Calculations on Ag2HPS4 (space group P1) with sX-LDA yield a calculated smallest direct gap of 2.622 eV.
Calculations on LiZrIrSn intermetallic (space group F-43m) with r2SCAN yield a lowest optical phonon at the zone centre (negative if imaginary) of 151.1 cm⁻¹, a mean electronic relative permittivity of 15.67, a long-wavelength refractive index (mean over directions) of 3.959 and a birefringence (extraordinary less ordinary index) of 0.000.
With SCAN+rVV10, we obtain for Zr3S2Se4 (space group P-3m1) (under biaxial strain of +2% in the (0001) plane) an energy relative to the unstrained cell of 8.520 meV/atom and a mean in-plane stress, positive in tension of 2.734 GPa.
With HISS, we obtain for Cu2CrS4 (copper chromium sulfide) (space group I-42m) (P = 4 GPa) a calculated band gap of 1.4 eV.
With HSE12, we obtain for WV2C3 (tungsten vanadium carbide) (space group Cm) a density of states within about 0.2 eV of the Fermi level of 0.164 states/eV per atom.
Calculations on Mg2NbPd3 intermetallic (space group P4/mmm) with r2SCAN+SOC yield a volume of 16 Å³/atom.
Calculations on Tl2SrPb2Se4 (thallium strontium lead selenide) (space group C2/m) (fixed Cs2SrPb2Se4 cell) with HSE06 yield a calculated band gap of 1.8 eV.
With PBEsol, we obtain for Sr2Au3Si (space group R-3m) a calculated band gap of 0.0 eV.
With PBEsol, we obtain for KNa2AsO4 (space group I-42m) a mean electron mass of 0.45 m_e.
With MACE-MPA-0 (machine-learned potential), we obtain for Sr2Cu2CdO2Se2 (space group I4/mmm) a lowest optical phonon at the zone centre (negative if imaginary) of -36.15 cm⁻¹.
With MACE-MPA-0 (machine-learned potential), we obtain for PtAgCu3 intermetallic (space group R3m) a volume of 14 Å³/atom.
With rSCAN, we obtain for IrRhCdGa intermetallic (space group F-43m) a density of states within about 0.2 eV of the Fermi level of 0.295 states/eV per atom and a mean Fermi velocity of 7.728 10⁵ m/s.
With HSE06, we obtain for Ba2CaNbO6 (space group C2/m) (remark: doubtful: it includes the strain energy of another functional's geometry) an energy of formation of -2.7 eV/atom.
With r2SCAN, we obtain for Li2MgBr3Cl (space group Amm2) a static permittivity of 9.
With PBEsol, we obtain for ScRuCo2C (space group P4/mmm) (+1% biaxial strain in the (001) plane) a lowest optical phonon at the zone centre (negative if imaginary) of 162.0 cm⁻¹.
Calculations on omega-titanium (+0.75% uniaxial deformation along [0001]) with HSE06 yield a volume of 17 Å³/atom. Experimentally, unstrained Ti (P63/mmc) has a volume of 17.66 Å³/atom (diffraction).
Calculations on V4N (space group Cmmm) with PBEsol+DMFT yield a largest lasting moment of a d shell in the paramagnet of 0.151 μB, a largest instantaneous moment of a d shell of 1.875 μB and a mass enhancement of the quasiparticles of 1.316.
Calculations on Y2NBi (space group P4/nmm) with r2SCAN (remark: without LO-TO splitting) yield a top optical phonon of 505 cm-1.
With HSE06, we obtain for Y3PdGa2 intermetallic (space group P4/mmm) a calculated band gap of 0.0 eV.
Calculations on SiGe (space group Fmmm) (under biaxial strain of -1% in the (001) plane) with r2SCAN (remark: doubtful: the gap is so narrow that the bands may be crossed or inverted) yield a calculated smallest direct gap of 0.351 eV.
Calculations on SiC (space group P3m1) (+1.5% biaxial strain in the (11-20) plane) with PBEsol yield an energy relative to the unstrained cell of 7.878 meV/atom and a mean in-plane stress, positive in tension of 7.968 GPa.
With HSE06, we obtain for CoNiCu2 intermetallic (space group I-4m2) a calculated band gap of 0.0 eV.
With LDA, we obtain for Al2Ga2TiO8 (aluminum gallium titanium oxide) (space group C2/m) (remark: doubtful) a mean electron mass of 1.98 m_e.
With PET-OMat-S (machine-learned potential), we obtain for Ca2AgPt3 (space group R-3m) an energy of formation of -0.8 eV/atom.
Calculations on SrCa3S4 (strontium calcium sulfide) (space group P4/mmm) with r2SCAN yield a lattice constant a of 4.100 Å, a lattice constant c of 11.56 Å, a density of 2.870 g/cm³, a mean distance to the nearest neighbour of 2.845 Å, a shortest distance from Ca to its first shell of neighbours of 2.815 Å and a longest distance from Ca to its first shell of neighbours of 2.943 Å.
Calculations on CdInGaSe2Te2 (space group C2) (P = 3 GPa) with PBEsol (remark: doubtful) yield a static permittivity of 13.
With PBEsol, we obtain for MgBiO3 (magnesium bismuth oxide) (space group R3) a lowest optical phonon at the zone centre (negative if imaginary) of 101.1 cm⁻¹, a mean electronic relative permittivity of 5.855 and a long-wavelength refractive index (mean over directions) of 2.420.
With SevenNet-0 (machine-learned potential), we obtain for Ba2CeRuO6 (barium cerium ruthenium oxide) (space group Fm-3m) an energy of formation of -2.5 eV/atom.
Calculations on Pt5Au4 intermetallic (space group I4/mmm) with WC yield a calculated band gap of 0.0 eV.
With r2SCAN, we obtain for CaIn2PbBr6 (space group R3) (+1.5% uniaxial strain along [0001]) (remark: without LO-TO splitting) a top optical phonon of 180 cm-1.
With HSE06, we obtain for AgAl5 intermetallic (space group P-1) (remark: doubtful: it includes the strain energy of another functional's geometry) an energy of formation of 0.0 eV/atom.
Calculations on NbNiPt (space group C2/c) (+3% biaxial strain in the (001) plane) with v2-sregTM yield a calculated band gap of 0.0 eV.